Calculated properties

Experimentally, KVO3 (Pbcm) has a volume of 15.87 Å³/atom (diffraction). With DFT-HSE06, we obtain for KVO3 (space group Pbcm, orthorhombic) an atomic volume of 16.3 Å^3/atom.
With DFT-HSE06, we obtain for Li2Ga7 (space group R3m, rhombohedral) (temperature: 300) a relative contribution of four-phonon processes to the scattering of heat-carrying modes at 300 K, from the Boltzmann transport equation with HSE06 of 9.4 % and a phonon mean free path at 50% cumulative lattice thermal conductivity at 300 K (BTE, HSE06) of 49.3 nm.
Calculations on CoTa2O6 (space group P42/mnm, tetragonal) with derived from displacements and Berry phases for the dielectric response (r²SCAN+U) yield a lowest polar phonon frequency of 191 1/cm.
Calculations on kagome-staircase Ni3V2O8 with DFT-r2SCAN yield a shear modulus of elasticity of 72 GPa and a Young's modulus (Y) of 185 GPa.
With Boltzmann equation in the hybrid HSE06, we obtain for MgZn2Te3 (space group Imm2, orthorhombic) (temperature: 300) a mean phonon thermal conductivity at 300 K from Boltzmann transport with the HSE06 hybrid functional of 13.50 W m-1 K-1, a min. principal κL (300 K, BTE, HSE06) of 13.06 W m-1 K-1, a lattice thermal conductivity anisotropy ratio κ_max/κ_min at 300 K (BTE, HSE06) of 1.09, a phonon ⟨Γ/ω⟩ at 300 K (HSE06, BTE) of 1.01 % and a HSE06 BTE fraction of phonon thermal conductivity arising from intermode tunneling at 300 K of 0.62 %.
With DFT-HSE06, we obtain for CuBe2GaS4 (space group I-4, tetragonal) (temperature: 300) a lattice thermal conductivity along the c axis at 300 K (BTE, HSE06) of 15.12 W m-1 K-1.
Calculations on Ba2TeF2 (space group I4/mmm, tetragonal) with a photodiode's simulation (drift-diffusion, with HSE06's gap and AMSET on r²SCAN's bands) yield a photodiode cut-off frequency of 0.70 GHz, an efficiency-bandwidth product of 0.70 GHz, a saturation current density J_sat of 56.1 A/cm² and a quantum efficiency η at λ = 193 nm of 100 %.
Calculations on MgHg3Te4 (space group P-43m) with DFT-r2SCAN yield a shear modulus of elasticity of 14 GPa and a Young's modulus (Y) of 37 GPa.
Calculations on K2Cu2ThS4 (space group C2/m) with a photodiode's simulation (drift-diffusion, with HSE06's gap and carriers and r²SCAN's spectrum) (remark: for evenly absorbed light, since the calculation absorbs none) yield a photodiode cut-off frequency of 0.9721 GHz and a saturation current density J_sat of 243.5 A/cm².
With r²SCAN+rVV10, we obtain for Cs2SnSb2S6 (space group P-3, trigonal) a magnetic moment of 0.00 μ_B/atom.
With DFT-HSE06, we obtain for PrBi3Se6 (space group P21/m, monoclinic) (remark: 4f levels left out) a calculated band gap of 1.52 eV.
Calculations on TiTaSbO6 (space group Cc) with r²SCANh (remark: without LO-TO splitting) yield a highest optical phonon frequency at Γ of 921 1/cm.
With r²SCAN+rVV10, we obtain for BaIn4Te7 (space group Pmn21, orthorhombic) a maximum eigenvalue of the hole effective-mass tensor of 2.98 m_e, an energy separation to the next band at the valence band maximum of 0.04 eV, a smallest separation ΔE_min to the next band for near-edge hole states of 0.00 eV and an energy separation between the VBM and the opposite-spin valence band edge of 0.00 eV.
Calculations on SrMgN (space group Cmcm, orthorhombic) with DFT-r2SCAN yield an energy width ΔE of the transparent range above the lowest plasmon resonance of 0.42 eV, a hyperbolic bandwidth of 0.83 eV, a CIELAB chroma C*ab of 19, a L* value of 42, an a* of -17 and a CIELAB b* of -9.
Calculations on BiBO3 (space group P21/c, monoclinic) with r²SCAN+rVV10 yield a bulk modulus of 71 GPa.
Calculations on Ge2Te3 (space group C2/m, monoclinic) (temperature: 300, grain: 20) with Boltzmann equation in r²SCAN+rVV10 (remark: relaxed again to a volume 9% smaller than its try's) yield a directionally averaged lattice thermal conductivity κL at 300 K from the r2SCAN phonon BTE of 0.56 W m-1 K-1, a r2SCAN BTE phonon thermal conductivity κph in the direction of poorest heat conduction at 300 K of 0.33 W m-1 K-1, a ratio of κL in the most conductive direction to that in the least conductive at 300 K (Boltzmann transport, r²SCAN) of 2.05, a r2SCAN Boltzmann-equation mean phonon linewidth relative to frequency at 300 K of 2.83 %, a r2SCAN BTE coherent share of κ_lat at 300 K of 12.68 % and an isotropically averaged lattice contribution to the thermal conductivity for a crystallite size of 20 nm at 300 K (DFT, r2SCAN) of 0.418 W m-1 K-1.